Computed values

Experiment gives TmPO4 (I41/amd) a bulk modulus of 144 GPa (zircon, 300 K, high-pressure XRD). At the revTPSS level, TmPO4 (thulium phosphate) in I41/amd shows a bulk modulus B0 of 151 GPa.

As measured, In3Yb (Pm-3m) has a = 4.616 Å (ordered Cu3Au type). According to HSEsol, In3Yb in Pm-3m has a cell parameter a of 4.599 Å.

Experimentally, BiSI (Pnma) has an optical gap of 1.58 eV (light polarised E perpendicular to c). According to HSE06 with spin-orbit coupling, demicheleite-(I) (BiSI) in Pnma (on the r2SCAN+rVV10 structure) has a computed band-gap energy of 1.67 eV.

In the lab, CuBaTeF (P4/nmm) shows a = 4.43, c = 9.371 Å (cell quoted from ICSD entry 245624). According to r2SCAN+rVV10, CuBaTeF in P4/nmm has a cell parameter a of 4.405 Å and a lattice parameter c of 9.288 Å.

Measurements on PbWO4 (I41/a) find a = 5.456, c = 11.992 Å (1 K, diffraction). According to AM05, scheelite-type PbWO4 in I41/a has a cell parameter a of 5.482 Å and a lattice parameter c of 12.049 Å.

According to G₀W₀@HSE06, SbSeI in Pnma (on the r2SCAN+rVV10 structure) has a computed Eg^dir of 2.34 eV.

In the lab, RuSb2 (Pnnm) shows a = 5.951, b = 6.674, c = 3.179 Å (diffraction, on the paper's own axes). At the PBEsol level, marcasite-type ruthenium diantimonide shows a cell parameter a of 5.956 Å, a lattice parameter b of 6.664 Å and a lattice parameter c of 3.176 Å.

According to BLYP, ZrSe3 (zirconium triselenide) in P21/m (remark: it relaxed far from the starting structure; of the electrons alone, at long wavelengths) has an optical refractive index of 2.29 and a birefringence Δn of 1.20.

Measurements on BiSCl (Pnma) find a volume of 25.79 Å³/atom (diffraction). At the r2SCAN level, demicheleite-(Cl) (bismuth sulfochloride) shows an average volume per atom of 27.0 Å³ per atom.

In the lab, SnAu2K2S4 (P-1) shows a band gap of 2.78 eV. According to optB86b-vdW, SnAu2K2S4 in P-1 has a computed band-gap energy of 1.54 eV.

According to RPBE, layered perovskite Sr2RuO4 in I4/mmm has a ΔHf of -1.91 eV per atom.

In the lab, CoF2 (P42/mnm) shows a bulk modulus of 104 GPa (at room temperature, by x-ray diffraction under pressure). According to PBEsol, Reuss's bound at 300 K, on the crystal relaxed again in that, CoF2 in P42/mnm has a bulk modulus B0 of 110 GPa.

When PbMoO4 (I41/a) is measured, the shear modulus is 25.05 GPa (298 K, Hill average from single-crystal elastic constants, ultrasonic pulse), the Young's modulus is 66 GPa, the Poisson's ratio is 0.348 (298 K, Hill average from single-crystal elastic constants, ultrasonic pulse), the C11 is 109.2 GPa (single crystal), the C12 is 63 GPa (wulfenite, single crystal, 298 K) and the C13 is 52.8 GPa (experiment of Coquin 1971). At the r2SCAN+D3 level, scheelite-type lead molybdate (remark: D3 may have made this false) shows an isotropic shear modulus of 27.3 GPa, an E_iso of 73.3 GPa, an isotropic Poisson's ratio of 0.341, an elastic stiffness coefficient c11 of 116 GPa, an elastic stiffness coefficient c12 of 73.0 GPa and an elastic stiffness coefficient c13 of 55.0 GPa.

In the lab, KSb (P21/c) shows a volume of 37.39 Å³/atom (diffraction). According to revPBE, KSb in P21/c has an average volume per atom of 42.1 Å³ per atom.

At the HSE06+D3 level, CoP3 (cobalt triphosphide) in Im-3 shows an isotropic shear modulus of 142 GPa, an E_iso of 335 GPa, an isotropic Poisson's ratio of 0.182, an elastic stiffness coefficient c11 of 378 GPa, an elastic stiffness coefficient c12 of 74.4 GPa and an elastic stiffness coefficient c13 of 74.4 GPa.

At the optB88-vdW level, titanium tin carbide MAX phase shows an average volume per atom of 15.0 Å³ per atom.